First-principles data

Pb₂BiInS₅ in No. 36 by vdW-DF-cx (remark: doubtful: it includes the strain energy of another functional's geometry) -> energy of formation -0.60 eV per atom
Sn6SiGe3 in R3m by HSE06 hybrid DFT -> calculated band gap 0.00 eV
zinc-blende GaAs in F-43m, +1.5% uniaxial strain along [001] by Tersoff (force field) -> volume 22.7 Å³ per atom [lab value: unstrained GaAs (F-43m): volume 22.59 Å³/atom (diffraction)]
RbKSn₂Sb₂ in No. 99 by r2SCAN+D3(BJ) -> density of states within about 0.2 eV of the Fermi level 0.429 states/eV per atom
Cu₄Si in No. 229 by r2SCAN meta-GGA -> density of states within about 0.2 eV of the Fermi level 0.237 states/eV per atom
MgLaCu₂ in No. 225 by r2SCAN meta-GGA (remark: without LO-TO splitting) -> top optical phonon 202 cm⁻¹
PdCd in Pnma by GGA-PBEsol -> density of states within about 0.2 eV of the Fermi level 0.395 states/eV per atom
PdTe (palladium monotelluride) in No. 131 by HSE06 hybrid DFT -> density of states within about 0.2 eV of the Fermi level 0.113 states/eV per atom
Mg₄STe₃ in No. 8 by GGA-PBEsol (remark: without LO-TO splitting) -> top optical phonon 326 cm⁻¹
Al₄N₂AsSb in No. 25 by PET-MAD-S 1.6 (machine-learned potential) -> volume 16.5 Å³ per atom
TiMoRu₃Ir₃ in No. 99 by DFT-LDA -> energy of formation -0.34 eV per atom
BeZn₃S₃Se in No. 160 by GGA-PBEsol -> volume 18.6 Å³ per atom
Ca2PdPt3 in R-3m by GGA-PBEsol -> volume 18.3 Å³ per atom
SrCu5 in F-43m by PET-OMAD-S (machine-learned potential) -> shear modulus (Hill average) 17.93 GPa, Young's modulus (Hill average) 50.40 GPa, elastic constant C11 115.5 GPa, elastic constant C12 75.25 GPa, elastic constant C44 16.60 GPa, Poisson's ratio (Hill average) 0.405
Ba2CrSbO6 in Fm-3m, +1.5% biaxial strain in the (111) plane, other dimensions held by PBE0 -> calculated band gap 3.40 eV
ZnSnAsSb in I212121 by r2SCAN meta-GGA (remark: without LO-TO splitting) -> top optical phonon 216 cm⁻¹